Computed values

1. CsF4I2Tl (R-3m): r²SCAN atomic volume 25.0 Å^3/atom
2. Cu2GeS4Sr (P3221): self-consistent phonons (a learned potential corrected by r2SCAN, on DFT's structure as the potential relaxed it when warm) volume at 300 K from SCPH with an r2SCAN-corrected machine-learned potential 20.96 Å^3/atom, degree of anharmonicity at 300 K (SCPH, machine-learned potential corrected to r2SCAN) 0.28, lattice anharmonicity σ at 300 K (SCPH with an r²SCAN-corrected force field, zero-point effects omitted) 0.27; vs lab value: Cu2GeS4Sr (P32): volume = 20.81 Å³/atom (diffraction)
3. SbOBr (C2/m): HSE06 computed lowest direct bandgap 3.09 eV
4. BaMo2P2 (Immm): r²SCAN density 6.24 g/cm^3, E_hull (compound itself excluded from the hull) 12 meV per atom, cohesive energy (E_coh) 4.80 eV/atom, D(E_F) 0.28 per eV per atom